First-principles data

HfSnO4 (space group Pmmm); LAK; hole eff. mass (directional harmonic avg.): 1.690 mₑ
AuAg3Sn4 (space group P2/m), with the lattice vectors of AuCu3Sn4; RPBE; average DOS within approximately ±0.2 eV of the Fermi level: 0.323 states/eV per atom
zincblende SiGe (space group F-43m); PBEsol; volume per atom: 21.3 A^3/atom
Ba2LaNbO6 (space group C2/m), +2% (001) biaxial strain; PET-OMAD-S+D3(BJ) (machine-learned potential); total energy per atom referenced to zero strain: 5.556 meV per atom; direction-averaged in-plane stress σ_ip (positive for tension): 2.818 GPa
GaAlN2 (space group P3m1); HSE06@PBE; computed direct gap E_g,dir: 4.198 eV
Ga5AlN6 (space group R3), under uniaxial strain of +0.5% in the [0001] direction; r²SCAN; hole eff. mass (directional harmonic avg.): 0.493 mₑ; total energy per atom referenced to zero strain: 0.287 meV per atom; longitudinal stress in uniaxial tension (+) or compression (−): 1.806 GPa
Sn3Ge2C (space group P3m1), -1.2% (0001) biaxial strain; optB88-vdW; average DOS within approximately ±0.2 eV of the Fermi level: 0.294 states/eV per atom; total energy per atom referenced to zero strain: 2.504 meV per atom; direction-averaged in-plane stress σ_ip (positive for tension): -1.455 GPa
Al2GeSiO7 (space group Cm); r²SCAN+D3(BJ)-ATM; electron band mass: 0.46 mₑ
PdCu7In4 (space group P-3m1); r²SCAN; formation energy: -0.05 eV atom⁻¹
CaYAl8 (space group Cmmm), uniaxial [010] strain of +2.4%, laterally clamped; PBE; average DOS within approximately ±0.2 eV of the Fermi level: 0.516 states/eV per atom; total energy per atom referenced to zero strain: 3.874 meV per atom; longitudinal stress in uniaxial tension (+) or compression (−): 2.558 GPa
zinc germanium dinitride (ZnGeN2) (space group P3m1); PBE+D3 (remark: doubtful: it includes the strain energy of another functional's geometry); formation energy: -0.20 eV atom⁻¹
TmEuCo12As7 (space group P-6); PBE+U; formation energy: -0.41 eV atom⁻¹
Ag3Ni2In (space group P-6m2), +2% (0001) biaxial strain; r²SCAN; volume per atom: 16.1 A^3/atom
alpha-quartz SiO2 (space group P3121), +2% biaxial strain in the (0001) plane, other dimensions held; non-SCC DFTB (tight binding) (remark: without LO-TO splitting); highest optical phonon frequency at Γ: 1187 cm⁻¹; vs experiment: unstrained SiO2 (P3221): highest zone-centre phonon 1157 cm⁻¹ (1.5 K, infrared reflectivity fit)
BaSc2HfO6 (space group R32); PBEsol; formation energy: -3.30 eV atom⁻¹
MgLuIn3Tl3 (space group P-4m2), -0.5% (001) biaxial strain; PET-OMat-S (machine-learned potential); volume per atom: 26.1 A^3/atom
AuInSn (space group P3m1); PET-OMat-S (machine-learned potential) (remark: doubtful: it relaxed to a cell whose proportions differ from the given one's by over 8%); c11: 47.83 GPa; c12: 39.89 GPa; c13: 41.15 GPa; c33: 60.03 GPa; c44: 15.89 GPa
GeSi9 (space group R3m), under uniaxial strain of +0.8% in the [0001] direction; GFN1-xTB (tight binding); computed energy band gap: 0.33 eV
potassium aluminium tetrafluoride (KAlF4) (space group I-4m2); PET-MAD-S 1.6 (machine-learned potential); bulk modulus B: 27 GPa
YPbPO (space group P4/mmm); PBE; average DOS within approximately ±0.2 eV of the Fermi level: 0.198 states/eV per atom; mean carrier speed at the Fermi energy: 5.432 10⁵ m/s; shear modulus (VRH average): 41.26 GPa; modulus of elasticity (Hill average): 104.6 GPa; c11: 146.8 GPa; c12: 68.84 GPa
BaAl2SnO6 (space group R32), at 7.5 GPa; LAK; computed energy band gap: 0.91 eV
Pt5Ni3 (space group Cmm2), +2% biaxial strain in the (100) plane; MACE-MPA-0 (machine-learned potential); total energy per atom referenced to zero strain: 12.11 meV per atom; direction-averaged in-plane stress σ_ip (positive for tension): 6.792 GPa
MoAg (space group Cmmm), -2.4% (100) biaxial strain; r²SCAN; cell parameter a: 3.517 Å; unit-cell edge length b: 3.972 Å; c lattice constant: 4.599 Å; crystallographic density D_x: 10.54 g/cc; mean nearest-neighbour (NN) spacing: 2.653 Å; min. Mo–1NN distance: 2.653 Å
Cs4TiSnI12 (space group R-3m); PBE; volume per atom: 47.3 A^3/atom
GeSi13 (space group R3m); MACE-MPA-0 (machine-learned potential); c44: 42.12 GPa; ν (Hill average): 0.261; hardness (Vickers, empirical estimate): 7.288 GPa; polycrystalline P-wave velocity: 7.701 km s⁻¹; speed of sound (shear waves, polycrystal): 4.378 km s⁻¹; θ_D from the mean sound velocity: 528.4 K
RuTiO4 (space group Cmmm); PET-OMat-S (machine-learned potential); volume per atom: 10.8 A^3/atom
Li2AgSn (space group F-43m); PBEsol; cell parameter a: 6.490 Å; crystallographic density D_x: 5.843 g/cc; mean nearest-neighbour (NN) spacing: 2.810 Å; vs experiment: a = 6.552 Å (Li2EX series)
Al2CoNi (space group P4/mmm); PET-OMat-S (machine-learned potential); formation energy: -0.62 eV atom⁻¹
InAlAsSb (space group Pmm2); r²SCAN; average DOS within approximately ±0.2 eV of the Fermi level: 0.369 states/eV per atom
CoNi3Al4 (space group R3); r²SCAN (remark: doubtful: it includes the strain energy of another functional's geometry); formation energy: -0.55 eV atom⁻¹
Mn6AuGaC2 (space group P4/mmm), +0.5% (100) biaxial strain; PBE; magnetic moment per atom: 1.44 μB per atom
Al3AsS3 (space group R3m); rSCAN; average DOS within approximately ±0.2 eV of the Fermi level: 0.415 states/eV per atom